Calculated properties

DFT-HSE06 run on rhombohedral Br5CuLi4 (#160) finished: cell length a = 4.119 angstrom, c lattice constant = 50.48 angstrom, density ρ = 3.296 g/cm3, mean nearest-neighbor separation = 2.517 angstrom
r²SCAN+D3(BJ) run on triclinic Cl6OSTi (#2), P = 1 GPa finished: cell length a = 5.965 angstrom, cell length b = 7.398 angstrom, c lattice constant = 10.57 angstrom, density ρ = 2.508 g/cm3, mean nearest-neighbor separation = 2.031 angstrom, smallest first-neighbour distance of titanium = 2.183 angstrom; vs measured: Cl6OSTi (P-1): a = 6.179, b = 7.675, c = 10.714 Å (140 K, X-ray diffraction, on the paper's own axes)
r²SCAN+rVV10 run on C2GeSi (R3m), -1% biaxial strain in the (0001) plane finished: cell length a = 2.866 angstrom, c lattice constant = 39.69 angstrom, density ρ = 4.402 g/cm3, mean nearest-neighbor separation = 1.842 angstrom, smallest first-neighbour distance of silicon = 1.802 angstrom, longest Si–neighbour distance in the first coordination sphere = 1.844 angstrom
DFT-r2SCAN run on tetragonal GeHfTi (#129) finished: cell length a = 3.793 angstrom, c lattice constant = 7.343 angstrom, density ρ = 9.397 g/cm3, mean nearest-neighbor separation = 2.720 angstrom, smallest first-neighbour distance of hafnium = 2.772 angstrom, longest Hf–neighbour distance in the first coordination sphere = 2.788 angstrom
DFT-PBEsol run on trigonal AlBaGeH (#156), +1.5% strain applied along the [0001] axis finished: cell length a = 4.318 angstrom, c lattice constant = 5.166 angstrom, density ρ = 4.737 g/cm3, mean nearest-neighbor separation = 2.149 angstrom, smallest first-neighbour distance of germanium = 2.533 angstrom, longest Ge–neighbour distance in the first coordination sphere = 2.533 angstrom; vs measured: unstrained AlBaGeH (P3m1): a = 4.344 Å (295 K, powder X-ray diffraction)
DFT-HSE06 run on triclinic Mg4SSe4Zn (#1), -2% strain applied along the [001] axis finished: cell length a = 5.875 angstrom, cell length b = 7.179 angstrom, c lattice constant = 7.008 angstrom, density ρ = 3.435 g/cm3, mean nearest-neighbor separation = 2.464 angstrom, smallest first-neighbour distance of sulfur = 2.372 angstrom
HSE06+D3 run on octahydridosilsesquioxane (H2O3Si2) (#148) finished: cell length a = 9.059 angstrom, c lattice constant = 15.18 angstrom, density ρ = 1.961 g/cm3, mean nearest-neighbor separation = 1.528 angstrom; vs measured: a = 9.053, c = 15.149 Å (29 K, diffraction), density = 1.88 g/cm³ (293 K)
r²SCAN+D3(BJ) run on monoclinic GeInS3 (#12) finished: cell length a = 12.29 angstrom, cell length b = 3.627 angstrom, c lattice constant = 10.13 angstrom, density ρ = 4.174 g/cm3, mean nearest-neighbor separation = 2.311 angstrom, cell angle beta (conventional cell) = 90.52 °
DFT-r2SCAN run on tetragonal AlMgNi2 (#123) finished: cell length a = 2.864 angstrom, c lattice constant = 6.211 angstrom, density ρ = 5.498 g/cm3, mean nearest-neighbor separation = 2.504 angstrom, shortest Ni nearest-neighbor distance = 2.452 angstrom
DFT-r2SCAN run on W2Si3Ge (Amm2), -1.2% uniaxial strain along [100] finished: cell length a = 4.530 angstrom, cell length b = 4.591 angstrom, c lattice constant = 7.912 angstrom, density ρ = 10.59 g/cm3, mean nearest-neighbor separation = 2.599 angstrom, smallest first-neighbour distance of germanium = 2.624 angstrom
DFT-r2SCAN run on monoclinic AgGe2Te3 (#15), biaxially strained by +2% in the (010) plane finished: cell length a = 7.380 angstrom, cell length b = 12.29 angstrom, c lattice constant = 7.365 angstrom, density ρ = 6.716 g/cm3, mean nearest-neighbor separation = 2.910 angstrom, smallest first-neighbour distance of germanium = 2.895 angstrom
DFT-r2SCAN run on rhombohedral AgPt (#166), biaxially strained by +1% in the (0001) plane finished: cell length a = 2.825 angstrom, c lattice constant = 28.17 angstrom, density ρ = 15.50 g/cm3, mean nearest-neighbor separation = 2.825 angstrom, smallest first-neighbour distance of silver = 2.825 angstrom, longest Ag–neighbour distance in the first coordination sphere = 2.895 angstrom
DFT-r2SCAN run on Ti7Mn2 (C2/m), -1.6% biaxial strain in the (001) plane finished: cell length a = 9.914 angstrom, cell length b = 2.992 angstrom, c lattice constant = 9.706 angstrom, density ρ = 5.420 g/cm3, mean nearest-neighbor separation = 2.507 angstrom, smallest first-neighbour distance of titanium = 2.443 angstrom
DFT-HSE06 run on BaSnO3 (R-3), at 5 GPa finished: cell length a = 5.628 angstrom, c lattice constant = 16.86 angstrom, density ρ = 6.548 g/cm3, mean nearest-neighbor separation = 2.148 angstrom, smallest first-neighbour distance of barium = 2.520 angstrom, longest Ba–neighbour distance in the first coordination sphere = 2.798 angstrom; vs measured: BaSnO3 (cubic, Pm-3m) at ambient pressure: density = 7.24 g/cm³ (298 K)
DFT-PBEsol run on rhombohedral Ge2STe (#160), biaxially strained by -1.5% in the (0001) plane finished: cell length a = 3.910 angstrom, c lattice constant = 20.02 angstrom, density ρ = 5.731 g/cm3, mean nearest-neighbor separation = 2.682 angstrom, smallest first-neighbour distance of tellurium = 2.788 angstrom, longest Te–neighbour distance in the first coordination sphere = 3.047 angstrom
DFT-r2SCAN run on tetragonal As4La5Sb (#139), biaxially strained by +1.5% in the (001) plane finished: cell length a = 4.506 angstrom, c lattice constant = 31.19 angstrom, density ρ = 5.853 g/cm3, mean nearest-neighbor separation = 3.081 angstrom, smallest first-neighbour distance of lanthanum = 3.039 angstrom, longest La–neighbour distance in the first coordination sphere = 3.236 angstrom
DFT-HSE06 run on monoclinic HgMgSe3TeZn2 (#8), biaxially strained by +3% in the (001) plane finished: cell length a = 8.649 angstrom, cell length b = 8.707 angstrom, c lattice constant = 7.248 angstrom, density ρ = 5.456 g/cm3, mean nearest-neighbor separation = 2.561 angstrom, smallest first-neighbour distance of magnesium = 2.581 angstrom
r²SCAN+D3(BJ) run on 2H-niobium disulphide, +0.75% strain applied along the [1-100] axis finished: cell length a = 3.347 angstrom, c lattice constant = 11.92 angstrom, density ρ = 4.532 g/cm3, mean nearest-neighbor separation = 2.470 angstrom, smallest first-neighbour distance of sulfur = 2.470 angstrom, longest S–neighbour distance in the first coordination sphere = 2.475 angstrom; vs measured: unstrained NbS2 (2H, P63/mmc): a = 3.31, c = 11.89 Å; unstrained NbS2 (hexagonal, P63/mmc): density = 4.41 g/cm³
DFT-HSE06 run on In3GaN4 (R-3m) finished: cell length a = 3.208 angstrom, c lattice constant = 31.53 angstrom, density ρ = 8.335 g/cm3, mean nearest-neighbor separation = 2.255 angstrom, smallest first-neighbour distance of nitrogen = 2.186 angstrom, longest N–neighbour distance in the first coordination sphere = 2.310 angstrom
DFT-HSE06 run on trigonal barium zinc oxide (BaZnO2) (#152) finished: cell length a = 5.892 angstrom, c lattice constant = 6.736 angstrom, density ρ = 5.775 g/cm3, mean nearest-neighbor separation = 2.112 angstrom; vs measured: a = 5.927, c = 6.707 Å (diffraction)
DFT-r2SCAN run on monoclinic AgBiZn (#12) finished: cell length a = 8.116 angstrom, cell length b = 4.591 angstrom, c lattice constant = 8.139 angstrom, density ρ = 9.297 g/cm3, mean nearest-neighbor separation = 2.755 angstrom, cell angle beta (conventional cell) = 115.8 °
DFT-PBEsol run on trigonal Co3CuMg2 (#156), P = 4.5 GPa finished: cell length a = 2.620 angstrom, c lattice constant = 12.44 angstrom, density ρ = 6.491 g/cm3, mean nearest-neighbor separation = 2.488 angstrom, mean Mg-site bond distance (CN = 12) = 2.630 angstrom
r²SCAN+D3(BJ) run on orthorhombic AsB4NP2 (#25), P = 2 GPa finished: cell length a = 3.077 angstrom, cell length b = 6.715 angstrom, c lattice constant = 5.362 angstrom, density ρ = 2.909 g/cm3, mean nearest-neighbor separation = 1.708 angstrom, smallest first-neighbour distance of phosphorus = 1.735 angstrom
DFT-r2SCAN run on Nb5CN4 (R-3m), at 3 GPa finished: cell length a = 3.123 angstrom, c lattice constant = 38.24 angstrom, density ρ = 8.212 g/cm3, mean nearest-neighbor separation = 2.189 angstrom, smallest first-neighbour distance of nitrogen = 2.185 angstrom, longest N–neighbour distance in the first coordination sphere = 2.277 angstrom